PET-MAD-S 1.6+D3(BJ) (machine-learned potential) predicts that HfSe₂ (Pa3̄) has a formation energy of -1.28 eV atom⁻¹.
DFT-PBEsol gives Cu₂Pd (P3̄m1) (remark: doubtful) an electronic DOS in a window of about ±0.2 eV centered on the Fermi energy of 0.411 states/eV per atom.
DFT-PBE gives a 2D sheet of Pb₄S₂SeTe (remark: doubtful) an electron affinity of 3.04 eV.
DFT-r2SCAN gives ZrTiMo2Si4 (Pmm2) a d_max from Mo to its first coordination shell of 2.596 angstrom.
PBE+D3(BJ) predicts that Hf₂S₃Se (P3m1) (on the lattice of Mo2S3Se) has an electronic DOS in a window of about ±0.2 eV centered on the Fermi energy of 0.413 states/eV per atom.
HSE06@PBE gives orthorhombic ZnSiN2 (Pna21) (-1% biaxial strain in the (010) plane) a calculated E_gap of 4.75 eV.
DFT-PBEsol predicts that La₂O₇Ti₂ (Fd3̄m) (on the lattice of La2Zr2O7) has an electron band mass of 0.98 m_0.
DFT (LDA) gives β-Co a volume of 10.0 Å3/atom. In the lab, it shows a volume of 11.17 Å³/atom (diffraction).